First-principles data

1. ZrW2O8 [P-3m1]: HISS theoretical lowest direct bandgap 5.909 eV [measured: ZrW2O8 (P213): band gap 4.0 eV]
2. D019 MoCo3 [P63/mmc]: r²SCAN volume 11 Å^3/atom [measured: volume 11.69 Å³/atom (diffraction)]
3. Bi6 Ca4 O13 [Amm2, no. 38], under an applied pressure of 5 GPa: PBEsol volume 15 Å^3/atom
4. Ca1 Cr4 Mn1 Se8 [F-43m, no. 216]: PBEsol volume 22 Å^3/atom
5. RuPtAgAl [F-43m]: BLYP (remark: without LO-TO splitting) highest phonon wavenumber at q = 0 (without LO–TO splitting) 220 1/cm
6. La1 S1 Te1 Tl1 [R3m, no. 160]: evGW@r2SCAN theoretical band-gap energy 3.1 eV
7. BaRuAs [P4/nmm], -1% biaxial strain in the (001) plane: r²SCAN out-of-plane strain ε$_{⊥}$ for the (001) orientation 0.727 %
8. Cd1 Se1 Te4 Zn4 [Imm2, no. 44]: HSE06 theoretical band-gap energy 2.0 eV
9. Ga2 Hf1 Mo5 [P-4m2, no. 115], with the lattice vectors of HfCr$_{5}$Ga$_{2}$: HSE12s (remark: doubtful) DOS within ~0.2 eV of E$_{F}$ 0.401 states/eV per atom
10. Ge1 S1 Se5 Sn2 [P3m1, no. 156], +1.8% [11-20]/[1-100] shear strain: rVV10 (remark: without LO-TO splitting) highest phonon wavenumber at q = 0 (without LO–TO splitting) 280 1/cm
11. NiCu3Ag2 [P-3m1]: r2SCAN+rVV10 volume 13 Å^3/atom
12. As5 P3 [P3m1, no. 156], under uniaxial strain of +3% in the [11-20] direction: HSE06+D3(BJ) DOS within ~0.2 eV of E$_{F}$ 0.129 states/eV per atom, E$_{strained}$ − E$_{unstrained}$ 7.831 meV per atom, uniaxial normal stress (compression negative) 3.862 GPa
13. Al1 O4 Sc1 Zn1 [Imma, no. 74]: PBEsol static dielectric constant 13
14. Mg3 O8 V2 [Cmce, no. 64], under uniaxial strain of +2.4% in the [001] direction: PBEsol (remark: without LO-TO splitting) highest phonon wavenumber at q = 0 (without LO–TO splitting) 909 1/cm
15. Cr1 F6 Zn1 [R-3, no. 148]: PBEsol heat of formation -2.4 eV/atom
16. Bi1 Ir1 La1 O6 [P312, no. 149]: optB88-vdW (remark: doubtful: it includes the strain energy of another functional's geometry) heat of formation -1.9 eV/atom
17. Pb5 Se6 Sr1 [C2/m, no. 12], under an applied pressure of 1.5 GPa: HSE06 theoretical band-gap energy 1.3 eV
18. Cd3 S1 Se2 [P3m1, no. 156]: WC theoretical band-gap energy 0.5 eV
19. LuCo2Ge2 [I4/mmm], -3% uniaxial strain along [001]: MACE-MPA-0 (machine-learned potential) E$_{strained}$ − E$_{unstrained}$ 5.832 meV per atom, uniaxial normal stress (compression negative) -3.976 GPa
20. open-framework Si (Si24), under uniaxial strain of -0.8% in the [010] direction: LDA theoretical band-gap energy 0.3 eV [measured: unstrained Si (Si24, Cmcm): band gap 1.35 eV (quasi-direct)]
21. Na2 O2 Sr1 [P-3m1, no. 164]: PBEsol heat of formation -1.8 eV/atom
22. Hg2SiS4 [I-42m]: PBEsol (remark: without LO-TO splitting) highest phonon wavenumber at q = 0 (without LO–TO splitting) 514 1/cm
23. Nb1 Ru3 [Pmm2, no. 25], with the lattice vectors of MoRu$_{3}$: HSE06 theoretical band-gap energy 0.0 eV [measured: unstrained Nb1 Ru3 (phase not stated): band gap 0 eV (a metal, no gap)]
24. Ba3SrNb2O9 [P-3m1], -4.5% biaxial strain in the (10-10) plane: PBEsol (remark: without LO-TO splitting) highest phonon wavenumber at q = 0 (without LO–TO splitting) 848 1/cm